DFT results

[GGA-PBEsol] Fe3Ni3O8 (space group Imm2, orthorhombic) (remark: doubtful): electronic density of states near the Fermi level (within about 0.4 eV) = 0.577 states/eV per atom, DOS spin polarization near E_F = -85.85 %, highest spin moment of any atom = 3.120 μB
[GGA-PBEsol] MgMn6Sn6 (space group P6/mmm, hexagonal), spins ferromagnetic: electronic density of states near the Fermi level (within about 0.4 eV) = 0.631 states/eV per atom, DOS spin polarization near E_F = -29.13 %, highest spin moment of any atom = 2.400 μB; vs lab value: MgMn6Sn6 (P6/mmm): ordered moment = 2.32 μB (powder, for Mn, 2 K, neutron diffraction)